W2AlC in P63/mmc by PBEsol => electronic density of states near the Fermi level (within about 0.2 eV) 0.627 states/eV per atom
TiMoCN in P3m1 by PBE => atomic volume 10.3 Å^3/atom
Ga2AlP3 in P3m1, trigonal, P3m1-type order, 17% pairs of dissimilar atoms by r2SCAN (remark: doubtful: it includes the strain energy of another functional's geometry) => relative energy taking the P3m1 atomic ordering with 33% unlike-species pairs as zero -0.741 meV atom⁻¹
HfCo6Ge4Si2 in P-6m2, hexagonal by AM05 => enthalpy of formation -0.52 eV/atom
Ir3Ge7 in Im-3m, cubic, uniaxially strained by +1% along [001] by PBEsol => atomic volume 16.4 Å^3/atom
BaCaTi2O6 in P4/mmm, on the lattice of BaSrTi2O6 by PBEsol => ⟨dNN⟩ 2.114 Å, Ca-site bond length averaged over the 12 nearest neighbours 2.738 Å
Cs2CoS2 in Ibam, orthorhombic by PBEsol => calculated energy gap 0.00 eV
cubic elpasolite Cs2NaFeF6 by BLYP => maximum local spin moment 4.124 μB
MgZn2O3 in Imm2, orthorhombic, uniaxially strained by +1% along [010] by PBE => calculated energy gap 1.41 eV [expt.: MgZn2O3 (alloy, P63mc): band gap 3.99 eV (film, optical transmission)]
ordered Hg0.5Zn0.5S in P3m1, trigonal, -0.5% (10-10) biaxial strain by PBEsol => strain energy 0.430 meV atom⁻¹, mean in-plane stress (negative in compression) -0.519 GPa
YInAlN3 in P2_1, monoclinic by PBEsol => shortest N nearest-neighbour distance 1.886 Å, longest N bond length in the first coordination shell 1.922 Å
MoHfP2 in P-3m1, trigonal, +3.6% strain along [11-20], no Poisson relaxation by PET-OMat-S (machine-learned potential) => strain energy 13.50 meV atom⁻¹, uniaxial stress (+ tensile, − compressive) 7.246 GPa